DFT results

## Li3NbO4 (trilithium niobate) (space group I4/mmm)
PET-OMat-S (machine-learned potential) results
elastic constant C44: 90.97 GPa
isotropic Poisson ratio (VRH): 0.170
longitudinal sound speed in the polycrystalline material: 7.855 km/s
polycrystalline transverse sound velocity: 4.954 km/s
Debye temperature (elastic): 773.2 K

## C10H6Te2 (space group P-1), -3.6% biaxial strain in the (001) plane
r2SCAN+D4+SOC results
conduction-band effective mass: 1.61 m_e

## MoNi3 (space group P63/mmc)
DFT-PBEsol results
formation energy per atom: -0.06 eV/atom

## CoCu5Ni2 (space group I4/mmm)
EAM (force field) results
elastic constant C44: 96.91 GPa
isotropic Poisson ratio (VRH): 0.284
longitudinal sound speed in the polycrystalline material: 4.924 km/s
polycrystalline transverse sound velocity: 2.705 km/s
Debye temperature (elastic): 397.9 K

## 8H-zinc(II) sulfide
Stillinger-Weber (force field) results
cell volume per atom: 19.7 Å³/atom
experimental value: volume 19.71 Å³/atom (8-layer polytype, diffraction)

## Ga4Al3N3As4 (space group Imm2), biaxial ε_∥ = +3%, (010) plane
DFT-r2SCAN results
unit-cell parameter a: 3.778 angstrom
lattice parameter b: 3.614 angstrom
lattice parameter c: 36.28 angstrom
density: 4.703 g cm⁻³
average nearest-neighbor distance ⟨d_NN⟩: 2.211 angstrom
smallest first-neighbour distance of gallium: 2.042 angstrom

## MoIr (space group R-3m)
MS0 results
cell volume per atom: 14.5 Å³/atom
experimental value: MoIr (Pmma): volume 14.64 Å³/atom (diffraction)

## Sc4CoCu3 (space group P4/mmm), -3.6% biaxial strain in (001), no Poisson relaxation
DFT-r2SCAN results
remark: doubtful
net spin moment: 0.06 μB/atom